Calculated properties

ruthenium tetroxide [C2/c, no. 15], at 3 GPa by rev-vdW-DF2 -> average volume per atom 13.2 A^3/atom
Zr₃Hf₃Ge₂Si [P6̄2m, no. 189] by PET-OMat-S (machine-learned potential) -> average volume per atom 19.8 A^3/atom
SnSbO4 [I-4m2] by DFT-PBEsol -> average volume per atom 14.5 A^3/atom
Ni₆PdCo₂ [C2/m, no. 12] by EAM (force field) -> average volume per atom 11.5 A^3/atom
Pb₃Pd₂ [P6₃/mmc, no. 194] by MS0 -> average volume per atom 23.4 A^3/atom
Ba2MnReO6 [Fm-3m] by PBE+U -> average volume per atom 14.1 A^3/atom
bismuth bromide [P2₁/c, no. 14], +1% uniaxial strain along [010] by vdW-DF2 -> average volume per atom 36.9 A^3/atom; vs lab value: unstrained BiBr3 (C2/m): volume 36.37 Å³/atom (diffraction)
In4Ga3P3As4 [R3m], at 1.5 GPa by DFT-PBEsol -> average volume per atom 24.1 A^3/atom
Au₅Pt₃ [Cmmm, no. 65] by r2SCAN-L -> average volume per atom 17.1 A^3/atom
C₃IN [P2₁/m, no. 11] by HSE06+D3 -> average volume per atom 23.1 A^3/atom
ordered Ca₄Mg₂.₅Zn₀.₅ [Cmmm, no. 65] by DFT (r2SCAN) -> average volume per atom 32.3 A^3/atom
vanadium aluminum carbide MAX phase [P6₃/mmc, no. 194], -1.6% biaxial strain in the (11-20) plane by DFT (r2SCAN) -> average volume per atom 11.6 A^3/atom
Ge₂H₈N₂ [P2₁/c, no. 14], at 2 GPa by HSE06+D3 -> average volume per atom 9.7 A^3/atom
Hf₂Te [Cmcm, no. 63] by PET-OMat-S (machine-learned potential) -> average volume per atom 22.0 A^3/atom
MoCr₃Nb₂ [R3̄m, no. 166] by DFT-PBEsol -> average volume per atom 14.3 A^3/atom
chromium [Im3̄m, no. 229], -1% biaxial strain in the (001) plane by DFT-PBEsol -> average volume per atom 11.0 A^3/atom; vs lab value: unstrained Cr (Im-3m): volume 11.99 Å³/atom (diffraction)
chalcopyrite cadmium silicon arsenide [I4̄2d, no. 122], -0.75% biaxial strain in the (100) plane by PET-OMat-S (machine-learned potential) -> average volume per atom 24.6 A^3/atom
C₄H₇N₃S₂ [P2₁/c, no. 14] by r2SCAN+rVV10 (remark: doubtful: the cells may differ in a second way, such as a distortion that only some of them made, so their differences needn't come from the stated change) -> average volume per atom 10.6 A^3/atom
NiPtGe₂ [Pm, no. 6], -1.2% biaxial strain in the (100) plane by DFT (r2SCAN) -> average volume per atom 14.8 A^3/atom
CuFe₇ [Fm3̄m, no. 225] by hybrid DFT (HSE06) -> average volume per atom 12.7 A^3/atom
C₁₆H₁₂N₂O₈PtS₄ [P1̄, no. 2], at 8 GPa by r2SCAN+rVV10 -> average volume per atom 8.9 A^3/atom; vs lab value: C16H12N2O8PtS4 (P-1) at ambient pressure: volume 11.49 Å³/atom (173 K, diffraction)
HgPtBa₂N [P4/mmm, no. 123] by DFT (LDA) -> average volume per atom 24.7 A^3/atom
MoAl [R3̄m, no. 166] by SCAN+rVV10 -> average volume per atom 15.3 A^3/atom
Pb3Sn3Se4Te2 [C2/m] by DFT (r2SCAN) -> average volume per atom 30.2 A^3/atom